DFT results

[DFT (PBE)] LaRuB2(1 0 1) surface in Pnma: work function φ = 2.1 eV
[RPBE] ZrCuSn(1 0 1) surface in Pnma: carbon adsorption energy calculated with the RPBE functional = 1.39 eV
[HSE06+D3] rhombohedral BiI3 in R-3: volume per atom = 40 Å³/atom [lab value: volume 42.23 Å³/atom (diffraction)]
[r2SCAN meta-GGA] Mn5Si3-type Zr5Si3 in P63/mcm: formation energy per atom = -0.9 eV atom⁻¹ [lab value: formation enthalpy -613 kJ/mol, or -0.794 eV/atom]
[DFT (PBE)] PdB in P63/mmc: magnetic moment per atom = 0.0 Bohr magnetons per atom
[r2SCAN meta-GGA] Ba3In(BO3)3 in R-3: formation energy per atom = -2.8 eV atom⁻¹
[r2SCAN meta-GGA] Na2CdS2 in Ibam: formation energy per atom = -1.1 eV atom⁻¹
[HSE06+D3] ScHfO2Br2 in Pmm2: calculated E_gap = 1.2 eV
[DFT (PBE)] vanadium diantimonide (VSb2) in I4/mcm: magnetic moment per atom = 0.0 Bohr magnetons per atom
[r2SCAN meta-GGA] Am2O2(CN2) in P-3m1: elongation of the Wulff shape = 1.45, particle flatness (Wulff model) = 1, area fraction of the dominant facet family in the Wulff shape = 93 %, ⟨γ⟩_Wulff = 0.66 J m⁻², nanoparticle formation energy (size 5 nm) = -1.851 eV atom⁻¹, Wulff crystal sphericity = 0.81
[r2SCAN meta-GGA] ordered Ca2SbBr0.5Cl0.5 in I-4m2: formation energy per atom = -1.7 eV atom⁻¹
[r2SCAN meta-GGA] BaLuCu4 in P6/mmm: mass density = 7.52 g/cm3, formation energy ΔE_cp relative to the most competing phases = 37 meV per atom, atomization energy per atom = 3.78 eV atom⁻¹, DOS at the Fermi level = 0.53 per eV per atom
[r2SCAN meta-GGA] KCu5S3 in Aem2: magnetic moment per atom = 0.0 Bohr magnetons per atom
[r2SCAN+rVV10] CsRh2As2 in I4/mmm: mass density = 6.92 g/cm3, atomization energy per atom = 4.43 eV atom⁻¹, DOS at the Fermi level = 0.28 per eV per atom
[DFT (PBE)] 0.09% Ta-doped Cu with 40 nm grains and Σ5(100) twist GBs: E_a of the host metal in the covered GB = 1.18 eV, segregation energy E_seg = -0.638 eV
[r2SCAN meta-GGA] LaErAl4 in R-3m (remark: 4f moments left out): magnetic moment per atom = 0.0 Bohr magnetons per atom